Computed values

With r2SCAN+rVV10, we obtain for Ge4Se3Te (R3m, #160) a thermal expansion at 300 K (a) of 17.9 ppm/K, a thermal expansion at 300 K (b) of 17.9 ppm/K and a thermal expansion at 300 K (c) of -1.1 ppm/K.
With r2SCAN meta-GGA, we obtain for barium copper oxide (BaCu2O3) (Cmmm, #65) a thermal expansion at 300 K (a) of 12.2 ppm/K, a thermal expansion at 300 K (b) of -0.7 ppm/K and a thermal expansion at 300 K (c) of 23.0 ppm/K.
Calculations on stannite Cu2GeHgS4 with r2SCAN meta-GGA yield a thermal expansion at 300 K (a) of 11.4 ppm/K, a thermal expansion at 300 K (b) of 11.4 ppm/K and a thermal expansion at 300 K (c) of 8.6 ppm/K.
Calculations on titanium boride (Ti5B6) (Cmmm, #65) with r2SCAN meta-GGA yield a thermal expansion at 300 K (a) of 4.9 ppm/K, a thermal expansion at 300 K (b) of 6.5 ppm/K and a thermal expansion at 300 K (c) of 6.0 ppm/K.
With r2SCAN meta-GGA, we obtain for magnesium copper phosphide (MgCuP) (Pnma, #62) a thermal expansion at 300 K (a) of 20.0 ppm/K, a thermal expansion at 300 K (b) of 17.2 ppm/K and a thermal expansion at 300 K (c) of 15.9 ppm/K.
With r2SCAN+rVV10, we obtain for digallium pentatelluride (I4/m, #87) a thermal expansion at 300 K (a) of 13.2 ppm/K, a thermal expansion at 300 K (b) of 13.2 ppm/K and a thermal expansion at 300 K (c) of 9.7 ppm/K.
With r2SCAN meta-GGA, we obtain for rutile-type rhodium dioxide a thermal expansion at 300 K (a) of 4.4 ppm/K, a thermal expansion at 300 K (b) of 4.4 ppm/K and a thermal expansion at 300 K (c) of 3.0 ppm/K.
With r2SCAN meta-GGA, we obtain for cotunnite HfO2 (Pnma) a thermal expansion at 300 K (a) of 10.7 ppm/K, a thermal expansion at 300 K (b) of 13.2 ppm/K and a thermal expansion at 300 K (c) of 1.2 ppm/K. Experimentally, HfO2 (monoclinic, P21/c) has a linear thermal expansion coefficient of 5.8 10⁻⁶/K (ceramic, mean up to the stated temperature). Experimentally, HfO2 (phase not stated) has a linear thermal expansion coefficient of 6.8 10⁻⁶/K.
Calculations on hexagonal GaTe (P63/mmc) with r2SCAN+rVV10 yield a thermal expansion at 300 K (a) of 8.1 ppm/K, a thermal expansion at 300 K (b) of 8.1 ppm/K and a thermal expansion at 300 K (c) of 15.3 ppm/K.
With r2SCAN meta-GGA, we obtain for Gd2TiO5 (Pnma) a thermal expansion at 300 K (a) of 8.1 ppm/K, a thermal expansion at 300 K (b) of 11.0 ppm/K and a thermal expansion at 300 K (c) of 3.1 ppm/K.
With r2SCAN meta-GGA, we obtain for tetragonal GeMn3 a thermal expansion at 300 K (a) of 14.5 ppm/K, a thermal expansion at 300 K (b) of 14.5 ppm/K and a thermal expansion at 300 K (c) of 36.0 ppm/K.
Calculations on iron cobalt silicide (Fe3Co3Si2) (R3m, #160) with r2SCAN meta-GGA yield a thermal expansion at 300 K (a) of 8.5 ppm/K, a thermal expansion at 300 K (b) of 8.5 ppm/K and a thermal expansion at 300 K (c) of 8.3 ppm/K.
Calculations on the W-Ru compound WRu7 (P-6m2, #187) with r2SCAN meta-GGA yield a thermal expansion at 300 K (a) of 4.9 ppm/K, a thermal expansion at 300 K (b) of 4.9 ppm/K and a thermal expansion at 300 K (c) of 8.4 ppm/K.
Calculations on FMg2N (I41/amd, #141) with r2SCAN meta-GGA yield a thermal expansion at 300 K (a) of 13.3 ppm/K, a thermal expansion at 300 K (b) of 13.3 ppm/K and a thermal expansion at 300 K (c) of 5.5 ppm/K.
Calculations on M-yttrium tantalate with r2SCAN meta-GGA yield a thermal expansion at 300 K (a) of 17.2 ppm/K, a thermal expansion at 300 K (b) of 9.6 ppm/K and a thermal expansion at 300 K (c) of 8.3 ppm/K. Experiment gives it a linear thermal expansion coefficient of 10 10⁻⁶/K (polycrystal, 298 to 1673 K, push-rod dilatometry).